Zr2FeIn in P4/mmm, (110) surface, 4.4 Å film / hybrid DFT (HSE06) / computed Eg 0.00 eV
famatinite-type In0.25Ga0.75N / hybrid DFT (HSE06) / computed Eg 2.17 eV; vs measured: In0.25Ga0.75N (alloy, wurtzite, P63mc): band gap 2.71 eV (film, spectroscopic ellipsometry)